r²SCAN run on Cu3PSe4 (Pmn21), -2% biaxial strain in the (001) plane finished: lattice constant a = 7.520 Å, lattice constant b = 6.534 Å, lattice constant c = 6.453 Å, density = 5.629 g/cm³, mean distance to the nearest neighbour = 2.297 Å, shortest distance from Cu to its first shell of neighbours = 2.365 Å; vs experimental value: Cu3PSe4 (Pmn21): a = 7.685, b = 6.656, c = 6.377 Å (diffraction, on the paper's own axes)
r2SCAN+D3(BJ) run on WMo3S6Se2 (Imm2, #44), at 1 GPa finished: lattice constant a = 3.195 Å, lattice constant b = 24.71 Å, lattice constant c = 5.527 Å, density = 6.256 g/cm³, mean distance to the nearest neighbour = 2.417 Å, shortest distance from Se to its first shell of neighbours = 2.514 Å
r²SCAN run on Pt2NiSi2 (P3m1, #156) finished: lattice constant a = 3.804 Å, density = 10.81 g/cm³, mean distance to the nearest neighbour = 2.409 Å
HSE06+D3 run on AlIn3Br12 (C2), +0.8% biaxial strain in the (100) plane finished: lattice constant a = 13.23 Å, lattice constant b = 11.69 Å, lattice constant c = 6.738 Å, density = 4.308 g/cm³, mean distance to the nearest neighbour = 2.611 Å, shortest distance from In to its first shell of neighbours = 2.680 Å
PBEsol run on MnPd4CuGa2 (P4/mmm), at 6 GPa finished: lattice constant a = 4.375 Å, lattice constant c = 5.605 Å, density = 10.58 g/cm³, mean distance to the nearest neighbour = 2.597 Å, shortest distance from Mn to its first shell of neighbours = 2.599 Å, longest distance from Mn to its first shell of neighbours = 3.094 Å
r²SCAN run on La4O3 (I4/mmm, #139), under biaxial strain of +0.5% in the (001) plane finished: lattice constant a = 5.154 Å, lattice constant c = 10.50 Å, density = 7.186 g/cm³, mean distance to the nearest neighbour = 2.562 Å, shortest distance from La to its first shell of neighbours = 2.540 Å, longest distance from La to its first shell of neighbours = 2.625 Å
r²SCAN run on Sn3Pb2Si3 (P3m1, #156), at 4 GPa finished: lattice constant a = 4.302 Å, lattice constant c = 14.20 Å, density = 6.234 g/cm³, mean distance to the nearest neighbour = 2.581 Å, shortest distance from Pb to its first shell of neighbours = 2.631 Å, longest distance from Pb to its first shell of neighbours = 2.856 Å
HSE06 run on Ag2HgSiSe3Te (Cm, #8) finished: lattice constant a = 8.500 Å, lattice constant b = 8.372 Å, lattice constant c = 7.420 Å, density = 6.143 g/cm³, mean distance to the nearest neighbour = 2.462 Å, β of the conventional cell = 124.1 °